First-principles data

- MnP-type IrSi, wavelength: 633, thickness: 10: DFT (r2SCAN) minimum plasma energy over polarizations 1.85 eV, middle principal plasma frequency normalised by the highest 0.53, R at 633 nm 36 %, plasmonic quality factor −ε1/ε2 at 633 nm 0.00, CIE L* 67, CIE a* 1
- TiV2C3 (C2/m): isotropic Eliashberg theory in PBEsol Tc (isotropic Migdal–Eliashberg) 6.1 K
- Cr3Fe3Si2P (P-62m): DFT (r2SCAN) computed energy gap 0.0 eV
- Fe2WO6 (Pbcn): r2SCAN+U V/N 11 Å³ per atom [observed: volume 10.59 Å³/atom (diffraction)]
- Sc3MgSi (P4/nmm): DFT (r2SCAN) (remark: the magnetic order is undecided) maximum local moment m_max 0.11 μ_B, saturation magnetic polarisation Js 0.04 T, absolute value of the spin polarization at EF 21 %, energy change from FM to the most stable non-FM ordering 2 meV per magnetic atom
- TaNbC2 (P63/mmc): DFT (r2SCAN) incompressibility 325 GPa
- Sr3NiO5 (P4/mmm): r2SCAN+U (remark: the magnetic order is undecided) maximum local moment m_max 0.90 μ_B, saturation magnetic polarisation Js 0.00 T, absolute value of the spin polarization at EF 100 %, energy change from FM to the most stable non-FM ordering 0.0 meV per magnetic atom
- AgCd2AlTe4 (I-42m): AFQMC on cohesion (against r2SCAN+rVV10) auxiliary-field quantum Monte Carlo correction to the cohesive energy -0.14 eV per atom